DFT results

With DFT-PBEsol, we obtain for Li2Co3 intermetallic [P4/nmm] (remark: the magnetic order is undecided) a maximum local magnetic moment of 1.70 μ_B, a volume magnetization μ0M of 0.00 T, a Fermi-level spin polarization magnitude of 0.0 % and a min(E_non-FM) − EFM of 0.0 meV per magnetic atom.

Calculations on Li8Fe2Pd9 intermetallic [P-3m1] with DFT-r2SCAN (remark: the magnetic order is undecided) yield a maximum local magnetic moment of 3.06 μ_B, a volume magnetization μ0M of 0.00 T, a Fermi-level spin polarization magnitude of 0.0 % and a min(E_non-FM) − EFM of -1 meV per magnetic atom.

With r2SCAN+U+rVV10, we obtain for the rubidium manganese iron chloride RbMnFeCl6 [F-43m] a maximum local magnetic moment of 4.36 μ_B, a volume magnetization μ0M of 0.00 T and a min(E_non-FM) − EFM of -179 meV per magnetic atom.

Calculations on the copper rhenium oxide CuRe2O8 [P-1] with r2SCAN+rVV10 yield a maximum local magnetic moment of 0.71 μ_B, a volume magnetization μ0M of 0.07 T and a min(E_non-FM) − EFM of 1 meV per magnetic atom. As measured, CuRe2O8 (C2/m) has a saturation moment per atom of 0.09091 μB (powder, 2 K, VSM M-H curve to 9 T).

Calculations on rock-salt MnO with r2SCAN+U yield a maximum local magnetic moment of 4.25 μ_B, a volume magnetization μ0M of 0.00 T and a min(E_non-FM) − EFM of -71 meV per magnetic atom. As measured, it has an ordered moment of 4.892 μB (rocksalt with rhombohedral distortion below the Neel temperature, for Mn).

With r2SCAN+rVV10, we obtain for PbCuO4H4 [Pc] (remark: the magnetic order is undecided) a maximum local magnetic moment of 0.66 μ_B, a volume magnetization μ0M of 0.11 T and a min(E_non-FM) − EFM of 0.0 meV per magnetic atom.

Calculations on FeCrO4H2 [Fdd2] with DFT-r2SCAN yield a maximum local magnetic moment of 3.82 μ_B, a volume magnetization μ0M of 0.54 T and a min(E_non-FM) − EFM of -139 meV per magnetic atom.

With DFT-r2SCAN, we obtain for the calcium lead osmium oxide CaPb2OsO6 [P21/c] a maximum local magnetic moment of 0.96 μ_B, a volume magnetization μ0M of 0.17 T, a Fermi-level spin polarization magnitude of 100 % and a min(E_non-FM) − EFM of 31 meV per magnetic atom.

With r2SCAN+rVV10, we obtain for the cesium chromium bromide CsCrBr3 [P63/mmc] a maximum local magnetic moment of 3.62 μ_B, a volume magnetization μ0M of 0.00 T, a Fermi-level spin polarization magnitude of 0.0 % and a min(E_non-FM) − EFM of -8 meV per magnetic atom.

Calculations on Na2SrCoP2O8 [P21/c] with r2SCAN+U (remark: the magnetic order is undecided) yield a maximum local magnetic moment of 2.64 μ_B, a volume magnetization μ0M of 0.00 T and a min(E_non-FM) − EFM of 0.0 meV per magnetic atom.

With r2SCAN+rVV10, we obtain for the strontium europium magnesium hydride SrEuMgH6 [P3m1] a maximum local magnetic moment of 6.71 μ_B, a volume magnetization μ0M of 0.78 T and a min(E_non-FM) − EFM of 2 meV per magnetic atom.

With DFT-r2SCAN, we obtain for the lithium nickel iron oxide LiNi3Fe2O8 [Cm] a maximum local magnetic moment of 3.56 μ_B, a volume magnetization μ0M of 0.00 T and a min(E_non-FM) − EFM of -108.1 meV per magnetic atom.

Calculations on the zinc iron oxide ZnFe2O4 [R3m] with r2SCAN+U yield a maximum local magnetic moment of 3.97 μ_B, a volume magnetization μ0M of 0.78 T and a min(E_non-FM) − EFM of -127 meV per magnetic atom. As measured, ZnFe2O4 (Fd-3m) has an ordered moment of 4 μB (for Fe, 4.2 K). As measured, ZnFe2O4 (spinel, Fd-3m) has a saturation magnetisation of 0.319 T (film, nanostructure, sputtered, annealed 200 C in air, nanocrystalline, cation-disordered, field in plane).

Calculations on the lead manganese iodide PbMnI4 [P2/m] with r2SCAN+U+rVV10 yield a maximum local magnetic moment of 4.65 μ_B, a volume magnetization μ0M of 0.00 T and a min(E_non-FM) − EFM of -1 meV per magnetic atom.

With DFT-r2SCAN, we obtain for Li2FeN2 [Ibam] a maximum local magnetic moment of 2.31 μ_B, a volume magnetization μ0M of 0.00 T and a min(E_non-FM) − EFM of -242 meV per magnetic atom.

With r2SCAN+U, we obtain for the lithium vanadium oxide Li5V3O8 [P212121] a maximum local magnetic moment of 1.40 μ_B, a volume magnetization μ0M of 0.00 T and a min(E_non-FM) − EFM of -9 meV per magnetic atom.

Calculations on the manganese technetium chloride MnTcCl6 [R3] with r2SCAN+rVV10 (remark: the magnetic order is undecided) yield a maximum local magnetic moment of 4.36 μ_B, a volume magnetization μ0M of 0.12 T and a min(E_non-FM) − EFM of -35 meV per magnetic atom.

Calculations on the manganese scandium chloride MnScCl6 [C2] with r2SCAN+U yield a maximum local magnetic moment of 3.79 μ_B, a volume magnetization μ0M of 0.22 T and a min(E_non-FM) − EFM of 0.0 meV per magnetic atom.

Calculations on the potassium vanadium oxide KV2O4 [Immm] with r2SCAN+U (remark: the magnetic order is undecided) yield a maximum local magnetic moment of 1.21 μ_B, a volume magnetization μ0M of 0.41 T, a Fermi-level spin polarization magnitude of 100 % and a min(E_non-FM) − EFM of 0.0 meV per magnetic atom.

With r2SCAN+U+rVV10, we obtain for the potassium chromium chloride KCrCl3 [Cc] a maximum local magnetic moment of 3.44 μ_B, a volume magnetization μ0M of 0.00 T and a min(E_non-FM) − EFM of -15 meV per magnetic atom.

Calculations on MnTi6TeO16 [Cmm2] with r2SCAN+U yield a maximum local magnetic moment of 4.11 μ_B, a volume magnetization μ0M of 0.00 T and a min(E_non-FM) − EFM of -4 meV per magnetic atom.

With r2SCAN+U, we obtain for the strontium chromium tungsten oxide Sr2CrWO6 [C2/m] a maximum local magnetic moment of 2.34 μ_B, a volume magnetization μ0M of 0.00 T and a min(E_non-FM) − EFM of -18 meV per magnetic atom.

Calculations on CuCaGe2O6 [C2/c] with r2SCAN+rVV10 yield a maximum local magnetic moment of 0.71 μ_B, a volume magnetization μ0M of 0.00 T and a min(E_non-FM) − EFM of -4 meV per magnetic atom.

With DFT-r2SCAN, we obtain for EuAu3 intermetallic [P63/mmc] a maximum local magnetic moment of 6.74 μ_B, a volume magnetization μ0M of 0.00 T, a Fermi-level spin polarization magnitude of 0.0 % and a min(E_non-FM) − EFM of -4 meV per magnetic atom.

With r2SCAN+U, we obtain for Li2NiIO6 [R3] (remark: the magnetic order is undecided) a maximum local magnetic moment of 0.99 μ_B, a volume magnetization μ0M of 0.11 T and a min(E_non-FM) − EFM of 1 meV per magnetic atom.

With r2SCAN+rVV10, we obtain for the thallium manganese chromium oxide TlMnCrO4 [Pmmn] (remark: the magnetic order is undecided) a maximum local magnetic moment of 2.51 μ_B, a volume magnetization μ0M of 0.00 T and a min(E_non-FM) − EFM of -15 meV per magnetic atom.

Calculations on Na4Al3Si3O14 [C2] with DFT-PBEsol (remark: the magnetic order is undecided) yield a maximum local magnetic moment of 0.30 μ_B and a volume magnetization μ0M of 0.03 T.

Calculations on YFeGa4 intermetallic [Pmma] with DFT-r2SCAN yield a maximum local magnetic moment of 1.72 μ_B, a volume magnetization μ0M of 0.00 T, a Fermi-level spin polarization magnitude of 0.0 % and a min(E_non-FM) − EFM of -71 meV per magnetic atom.

Calculations on Rb4Cr3Cl10 [I4/mmm] with r2SCAN+U+rVV10 (remark: the magnetic order is undecided) yield a maximum local magnetic moment of 3.64 μ_B, a volume magnetization μ0M of 0.32 T, a Fermi-level spin polarization magnitude of 100 % and a min(E_non-FM) − EFM of 0.0 meV per magnetic atom.

Calculations on WCoB2 [Pnma] with DFT-r2SCAN yield a maximum local magnetic moment of 0.16 μ_B, a volume magnetization μ0M of 0.06 T, a Fermi-level spin polarization magnitude of 12 % and a min(E_non-FM) − EFM of 0.0 meV per magnetic atom.

With r2SCAN+U, we obtain for the iron oxide FeO [P42/m] (remark: the magnetic order is undecided) a maximum local magnetic moment of 3.43 μ_B and a volume magnetization μ0M of 0.00 T. Measurements on FeO (Fm-3m) find an ordered moment of 4.03 μB (for Fe, for the composition Fe₀.₉₉O, at 8 K, by neutron diffraction, on a powder).

Calculations on the cobalt chromium bromide Co2CrBr6 [Pnnm] with r2SCAN+U+rVV10 yield a maximum local magnetic moment of 3.53 μ_B, a volume magnetization μ0M of 0.00 T and a min(E_non-FM) − EFM of -27 meV per magnetic atom.